Computed values

Within PBEsol+DMFT at 600 K, paramagnetic, MnNa₂O₄ (Cmcm) (double counting: following, bands: pbesol, kelvin: 600) is found to have a DMFT band gap in the paramagnetic phase of 0.0 eV, a largest long-lived local moment along one axis in paramagnetic DMFT of 0.99 μ_B and a maximum instantaneous local moment along a single axis (DMFT) of 1.93 μ_B.
Fe₂Li₃O₆Sb (Cm) (double counting: following, bands: pbesol, kelvin: 600) was studied in PBEsol+DMFT at 600 K, paramagnetic, where its DMFT band gap in the paramagnetic phase equals 2.1 eV, its largest long-lived local moment along one axis in paramagnetic DMFT equals 3.86 μ_B and its maximum instantaneous local moment along a single axis (DMFT) equals 3.88 μ_B.
Within r2SCAN+DMFT at 600 K, paramagnetic, Mo₂O₃ (R3̄c) (double counting: following, bands: r2scan, kelvin: 600) is found to have a DMFT band gap in the paramagnetic phase of 0.0 eV, a largest long-lived local moment along one axis in paramagnetic DMFT of 1.61 μ_B and a maximum instantaneous local moment along a single axis (DMFT) of 2.20 μ_B.
Within r2SCAN+DMFT at 600 K, paramagnetic, CuAl2O4 (I-4) (double counting: following, bands: r2scan, kelvin: 600) is found to have a DMFT band gap in the paramagnetic phase of 4.6 eV, a largest long-lived local moment along one axis in paramagnetic DMFT of 1.00 μ_B and a maximum instantaneous local moment along a single axis (DMFT) of 0.98 μ_B.
Co4B6O13 (I-43m) (double counting: following, bands: pbesol, kelvin: 600) was studied in PBEsol+DMFT at 600 K, paramagnetic, where its DMFT band gap in the paramagnetic phase equals 4.8 eV, its largest long-lived local moment along one axis in paramagnetic DMFT equals 2.86 μ_B and its maximum instantaneous local moment along a single axis (DMFT) equals 2.89 μ_B.
LiMn₂O₄ (P4̄m2) (double counting: following, bands: pbesol, kelvin: 600) was studied in PBEsol+DMFT at 600 K, paramagnetic, where its DMFT band gap in the paramagnetic phase equals 1.6 eV, its largest long-lived local moment along one axis in paramagnetic DMFT equals 3.89 μ_B and its maximum instantaneous local moment along a single axis (DMFT) equals 3.97 μ_B. Experimentally, LiMn2O4 (Fd-3m) has a band gap of 1.2 eV.
GdFeO3-type O₃TiY (double counting: following, bands: pbesol, kelvin: 600) was studied in PBEsol+DMFT at 600 K, paramagnetic, where its DMFT band gap in the paramagnetic phase equals 0.7 eV, its largest long-lived local moment along one axis in paramagnetic DMFT equals 0.91 μ_B and its maximum instantaneous local moment along a single axis (DMFT) equals 1.32 μ_B. Experiment gives O3TiY (orthorhombic perovskite, Pnma) a band gap of 1.0 eV (Mott gap).
Within PBEsol+DMFT at 600 K, paramagnetic, GdO₃Ru (Pnma) (double counting: following, bands: pbesol, kelvin: 600) is found to have a DMFT band gap in the paramagnetic phase of 0.0 eV, a DFT+DMFT mass enhancement factor of 3.15, a DMFT electronic specific heat coefficient per formula unit of 47.9 mJ/(mol K²), a largest long-lived local moment along one axis in paramagnetic DMFT of 0.80 μ_B and a maximum instantaneous local moment along a single axis (DMFT) of 1.42 μ_B.
VB2O4 (Cc) (double counting: following, bands: pbesol, kelvin: 600) was studied in PBEsol+DMFT at 600 K, paramagnetic, where its DMFT band gap in the paramagnetic phase equals 2.4 eV, its largest long-lived local moment along one axis in paramagnetic DMFT equals 2.97 μ_B and its maximum instantaneous local moment along a single axis (DMFT) equals 3.03 μ_B.
AlBeMoO₄ (Pnma) (double counting: following, bands: r2scan, kelvin: 600) was studied in r2SCAN+DMFT at 600 K, paramagnetic, where its DMFT band gap in the paramagnetic phase equals 2.3 eV, its largest long-lived local moment along one axis in paramagnetic DMFT equals 2.84 μ_B and its maximum instantaneous local moment along a single axis (DMFT) equals 2.99 μ_B.
MgFeSb4O12 (Cmmm) (double counting: following, bands: pbesol, kelvin: 600) was studied in PBEsol+DMFT at 600 K, paramagnetic, where its DMFT band gap in the paramagnetic phase equals 0.5 eV, its largest long-lived local moment along one axis in paramagnetic DMFT equals 3.84 μ_B and its maximum instantaneous local moment along a single axis (DMFT) equals 3.87 μ_B.
Within PBEsol+DMFT at 600 K, paramagnetic, CoO₄Pr₂ (Cmce) (double counting: following, kelvin: 600) (remark: 4f levels left out; 4f moments left out) is found to have a DMFT band gap in the paramagnetic phase of 1.6 eV, a largest long-lived local moment along one axis in paramagnetic DMFT of 2.81 μ_B and a maximum instantaneous local moment along a single axis (DMFT) of 2.85 μ_B.
Mg2CoO4 (Cmmm) (double counting: following, bands: pbesol, kelvin: 600) was studied in PBEsol+DMFT at 600 K, paramagnetic, where its DMFT band gap in the paramagnetic phase equals 0.6 eV, its largest long-lived local moment along one axis in paramagnetic DMFT equals 1.05 μ_B and its maximum instantaneous local moment along a single axis (DMFT) equals 1.58 μ_B.
Within r2SCAN+DMFT at 600 K, paramagnetic, B₃Mo₂O₉Sc (P3̄c1) (double counting: following, bands: r2scan, kelvin: 600) is found to have a DMFT band gap in the paramagnetic phase of 2.6 eV, a largest long-lived local moment along one axis in paramagnetic DMFT of 2.86 μ_B and a maximum instantaneous local moment along a single axis (DMFT) of 3.00 μ_B.
Within PBEsol+DMFT at 600 K, paramagnetic, La₅O₁₂Ti₃ (P2₁/c) (double counting: following, bands: pbesol, kelvin: 600) is found to have a DMFT band gap in the paramagnetic phase of 0.7 eV, a largest long-lived local moment along one axis in paramagnetic DMFT of 0.94 μ_B and a maximum instantaneous local moment along a single axis (DMFT) of 1.32 μ_B.
AgCoF5 (C2/c) (double counting: following, bands: pbesol, kelvin: 600) was studied in PBEsol+DMFT at 600 K, paramagnetic, where its DMFT band gap in the paramagnetic phase equals 3.3 eV, its largest long-lived local moment along one axis in paramagnetic DMFT equals 3.81 μ_B and its maximum instantaneous local moment along a single axis (DMFT) equals 3.83 μ_B.
YTiRuO6 (P-31c) (double counting: following, bands: pbesol, kelvin: 600) was studied in PBEsol+DMFT at 600 K, paramagnetic, where its DMFT band gap in the paramagnetic phase equals 1.3 eV, its largest long-lived local moment along one axis in paramagnetic DMFT equals 2.39 μ_B and its maximum instantaneous local moment along a single axis (DMFT) equals 2.70 μ_B.
Within PBEsol+DMFT at 600 K, paramagnetic, Mn₂O₈Zr₃ (P4₃32) (double counting: following, bands: pbesol, kelvin: 600) is found to have a DMFT band gap in the paramagnetic phase of 4.2 eV, a largest long-lived local moment along one axis in paramagnetic DMFT of 4.82 μ_B and a maximum instantaneous local moment along a single axis (DMFT) of 4.84 μ_B.
Fe₉O₁₄ (P1̄) (double counting: following, bands: pbesol, kelvin: 600) was studied in PBEsol+DMFT at 600 K, paramagnetic, where its DMFT band gap in the paramagnetic phase equals 1.1 eV, its largest long-lived local moment along one axis in paramagnetic DMFT equals 4.70 μ_B and its maximum instantaneous local moment along a single axis (DMFT) equals 4.73 μ_B.
2H-BaMnO₃ (P6₃/mmc) (double counting: following, bands: pbesol, kelvin: 600) was studied in PBEsol+DMFT at 600 K, paramagnetic, where its DMFT band gap in the paramagnetic phase equals 1.7 eV, its largest long-lived local moment along one axis in paramagnetic DMFT equals 2.88 μ_B and its maximum instantaneous local moment along a single axis (DMFT) equals 3.10 μ_B.
Within PBEsol+DMFT at 600 K, paramagnetic, perovskite LuNiO₃ (Pnma) (double counting: following, bands: pbesol, kelvin: 600) is found to have a DMFT band gap in the paramagnetic phase of 0.0 eV, a DFT+DMFT mass enhancement factor of 3.04, a DMFT electronic specific heat coefficient per formula unit of 14.4 mJ/(mol K²), a largest long-lived local moment along one axis in paramagnetic DMFT of 0.69 μ_B and a maximum instantaneous local moment along a single axis (DMFT) of 1.39 μ_B.
Within PBEsol+DMFT at 600 K, paramagnetic, ZnNiBO4 (Pnma) (double counting: following, bands: pbesol, kelvin: 600) is found to have a DMFT band gap in the paramagnetic phase of 0.5 eV, a largest long-lived local moment along one axis in paramagnetic DMFT of 1.02 μ_B and a maximum instantaneous local moment along a single axis (DMFT) of 1.37 μ_B.
O₆RuSnY (P3̄1c) (double counting: following, bands: pbesol, kelvin: 600) was studied in PBEsol+DMFT at 600 K, paramagnetic, where its DMFT band gap in the paramagnetic phase equals 1.2 eV, its largest long-lived local moment along one axis in paramagnetic DMFT equals 2.43 μ_B and its maximum instantaneous local moment along a single axis (DMFT) equals 2.73 μ_B.
Al₃MoO₆ (Pna2₁) (double counting: following, bands: r2scan, kelvin: 600) was studied in r2SCAN+DMFT at 600 K, paramagnetic, where its DMFT band gap in the paramagnetic phase equals 2.2 eV, its largest long-lived local moment along one axis in paramagnetic DMFT equals 2.85 μ_B and its maximum instantaneous local moment along a single axis (DMFT) equals 2.99 μ_B.